* V2Ru2Ga (Cmcm), (010) surface, 10.6 Å film: r2SCAN+SOC work function 5.1 eV
* zirconium germanate (ZrGeO4) (I4_1/amd, No. 141): r²SCAN mean electron mass 0.63 m_e
* PdSrP (P-6m2, No. 187), neutral interstitial hydrogen atom, 24-atom supercell, referenced to the pure elements: SCAN+rVV10 (remark: doubtful: it includes the strain energy of another functional's geometry) defect formation energy 0.1 eV
* SnAg7 (Fm-3m, No. 225), neutral missing tin atom, simulation box of 32 atoms: r²SCAN mean outward shift of the defect site's first shell of neighbours -0.078 Å, largest shift of a host atom 0.078 Å
* Ti5Nb3C2N6 (Pm), Hf substituting for Nb (next to 1 C and 5 N), 1 in 6: GGA-PBEsol substitution energy -1.2 eV
* LaRu2GeSi (I4mm): GGA-PBEsol lowest optical phonon at the zone centre (negative if imaginary) 117.2 cm⁻¹
* Sc3Co2Zn (P4/mmm): MACE-MPA-0 (machine-learned potential) volume 17 Å³/atom
* Ti2MoNbO8 (C222, No. 21): PET-OMat-S (machine-learned potential) volume 13 Å³/atom
* HgMgSe2 (Pna2_1, No. 33): HSE energy of formation -0.9 eV/atom
* RbMgBi (P4/nmm): HSE lattice constant a 4.977 Å, lattice constant c 8.738 Å, density 4.891 g/cm³, mean distance to the nearest neighbour 3.260 Å, shortest distance between two atoms 3.005 Å
* Pt2Th (I4/mmm, No. 139): r²SCAN lattice constant a 4.180 Å, lattice constant c 14.48 Å, density 16.34 g/cm³, mean distance to the nearest neighbour 2.905 Å, shortest distance between two atoms 2.872 Å; vs experimental value: a = 4.157, c = 14.368 Å
* ZnCo3 (P4/mmm, No. 123), neutral missing cobalt atom (next to 12 Co), simulation box of 32 atoms: GGA-PBEsol density of states within about 0.4 eV of the Fermi level 1.072 states/eV per atom, spin polarisation near the Fermi level -59.64 %, net spin moment of the cell 34.25 μB, largest spin moment on one atom 1.716 μB
* Cd6S2SeTe3 (Cm): revPBE0 calculated band gap 2.0 eV
* CdAg2SiS4(1 0 0) (I-42m, No. 121), 13.8 Å thick film: r2SCAN+SOC (remark: doubtful: it includes the strain energy of another functional's geometry) surface energy 0.7 J/m2
* hexagonal FeBaO3: PBEsol+DMFT largest lasting moment of a d shell in the paramagnet 4.424 μB, largest instantaneous moment of a d shell 4.488 μB
* Ga2ZnMg5 (P6_3/mmc, No. 194), substitutional calcium on the magnesium site (4-fold site), 1-in-30 replacement: r2SCAN+SOC density of states within about 0.4 eV of the Fermi level 0.256 states/eV per atom